{"formula": "1T-palladium diselenide", "case": "under 20 GPa", "xc": "BLYP", "volume [Å³/atom]": 17.9, "experimental value": "PdSe2 (Pbca) at ambient pressure: volume = 21.20 Å³/atom (diffraction)"}
{"formula": "rhombohedral BiRhF6", "sg": "No. 148", "xc": "WC", "volume [Å³/atom]": 15.3}
{"formula": "monoclinic Pb5CdS6", "sg": "No. 12", "xc": "r2SCAN", "volume [Å³/atom]": 25.6}
{"formula": "cubic Rb2HgTe", "sg": "No. 225", "xc": "LDA", "volume [Å³/atom]": 35.2}
{"formula": "rhombohedral PtSe2 (platinum(IV) selenide)", "sg": "No. 166", "xc": "optB88-vdW", "volume [Å³/atom]": 23.5, "experimental value": "PtSe2 (P-3m1): volume = 20.18 Å³/atom (diffraction)"}
{"formula": "monoclinic CsKCd2SPo2", "sg": "No. 8", "xc": "r2SCANh", "volume [Å³/atom]": 37.4}
{"formula": "trigonal CaMn2P2", "sg": "No. 164", "xc": "TPSS", "remark": "doubtful", "volume [Å³/atom]": 16.8}
{"formula": "orthorhombic Ba2AlAu", "sg": "No. 38", "xc": "PBEsol", "volume [Å³/atom]": 33.7}
{"formula": "MgZrN2", "sg": "R-3m", "xc": "PBEsol", "volume [Å³/atom]": 11.3}
{"formula": "tetragonal SrRhGe3", "sg": "No. 107", "case": "under 5 GPa", "xc": "HSE12", "volume [Å³/atom]": 18.9}
{"formula": "tetragonal Cs2TeCl4I2", "sg": "No. 139", "case": "under 4.5 GPa", "xc": "PBEsol", "volume [Å³/atom]": 29.5}
{"formula": "tetragonal LiSr2AgO4", "sg": "No. 123", "case": "under uniaxial strain of +1.5% in the [001] direction", "xc": "MACE-MPA-0+D3(BJ) (machine-learned potential)", "volume [Å³/atom]": 14.2}